First-principles data

With r2SCAN, we obtain for tetragonal Ag2InAlTe4 [I-4, no. 82] an E_f of -0.41 eV atom⁻¹.
With r2SCAN, we obtain for Na2Li4PSb [Pmm2] an electron effective mass m* of 0.50 m₀.
As measured, unstrained VPt3 (phase not stated) has an ordered moment of 1 μB (for V, 1.7 K, atomically ordered). With HISS, we obtain for L12 VPt3 (+3% uniaxial strain along [001], other dimensions held) a density of states within about 0.2 eV of the Fermi energy of 0.329 states/eV per atom, a spin polarization near EF of 60.27 %, a largest single-site spin moment (m_max) of 2.022 μ_B, an energy relative to the unstrained structure of 15.49 meV per atom and an axial stress under uniaxial loading (tensile positive) of 10.34 GPa.
With rSCAN, we obtain for cubic CaLaAgGa [F-43m, no. 216] (on the lattice of CaLaCuGa) a density of states within about 0.2 eV of the Fermi energy of 0.601 states/eV per atom and a mean Fermi velocity ⟨vF⟩ of 4.747 10⁵ m/s.
With PBEsol, we obtain for Rb2HOBr [P21/m] an E_f of -1.55 eV atom⁻¹.
Calculations on KNa2Au3SbP [R3m] (+1.6% biaxial strain in the (0001) plane) with HSE06 yield a theoretical electronic band gap of 0.94 eV.
With G0W0+BSE, we obtain for hexagonal NaAlAsH [P6_3mc, no. 186] (-2% uniaxial strain along [11-20]) a n at 589 nm including e–h interaction of 2.789.
With r2SCAN+D3(BJ), we obtain for tetragonal K2Li2SeTe [P4mm, no. 99] (+2.4% uniaxial strain along [110], other dimensions held) a lowest optical-branch frequency at the BZ center (negative for an imaginary mode) of 80.08 1/cm, a ⟨ε∞⟩ of 3.934 and a polarization-averaged long-wavelength refractive index of 1.983.
Calculations on rhombohedral In3AlSb2As2 [R3m, no. 160] with optB88-vdW yield a theoretical electronic band gap of 0.00 eV.
Calculations on In5AsSb4 [I-4m2] with r2SCAN (remark: without LO-TO splitting) yield a highest-frequency Γ mode without LO–TO splitting of 198 1/cm.
Calculations on orthorhombic BaZnO2 [Cmcm, no. 63] (+3% biaxial strain in the (010) plane) with HSE06 yield a theoretical minimum direct energy gap of 3.685 eV.
Experiment gives unstrained CuAlSe2 (I-42d) a volume of 21.54 Å³/atom (diffraction). With HSE06, we obtain for CuAlSe2 [P42/m] (+1.5% biaxial strain in the (001) plane) an atomic volume of 29.6 Å^3/atom.